compound  space group  system  experiment  method  computed energy gap [eV]
InNbS4  Cmmm  at 6 GPa  -  DFT (PBE)  0.0
zinc-blende CdS  F-43m  -  band gap = 2.4 eV (zincblende, 300 K, direct)  GW (G0W0@LDA)  2.0
tungsten disulfide (WS$_{2}$)  -  2D slab, -2% biaxial strain in its plane  -  hybrid DFT (HSE06)  2.5
Fe2CoPdNi4  C2/m  -  -  LAK  0.0
ordered PbSe$_{0.5}$Te$_{0.5}$  -  2D slab  -  PBE0@PBE  1.8
bridgmanite (magnesium metasilicate)  -  +1.5% uniaxial strain along [100]  unstrained MgSiO3 (enstatite, Pbca): band gap = 8.8 eV (300 K, normal-incidence specular reflectance)  DFT (LDA)  5.6
cadmium iodide (CdI$_{2}$)  -  2D slab  -  DFT (r2SCAN)  2.9
tetragonal indium tantalate (InTaO$_{4}$)  I4$_{1}$/amd  -  -  HSE06@PBE  4.3
PbMg2SeTe2  Imm2  -  -  DFT (LDA)  1.2
cubic cadmium fluoride  -  -  band gap = 8.0 eV (approximate)  HSE06@PBE  4.9
monoclinic AlCu$_{2}$Pt  C2/m  +2% uniaxial strain along [100], other dimensions held  -  DFT (PBEsol)  0.0
tetragonal Ba$_{2}$O$_{6}$PbZr  P4/mmm  -  -  hybrid DFT (HSE06)  3.0
Ta2W3  Fmmm  +2% uniaxial strain along [100]  -  RPBE  0.0
hexagonal HfN$_{2}$W  P$\bar{6}$  -  -  DFT (r2SCAN)  0.0
tetragonal Al$_{2}$Ru  I4/mmm  -0.5% biaxial strain in the (001) plane  unstrained Al2Ru (Fddd): band gap = 0.3 eV (polycrystal, 95% dense, Arrhenius fit of resistivity above 500 K)  DFT (PBE)  0.0
trigonal HfPd$_{4}$Se$_{5}$Te$_{5}$  P3m1  -  -  DFT (LDA)  0.0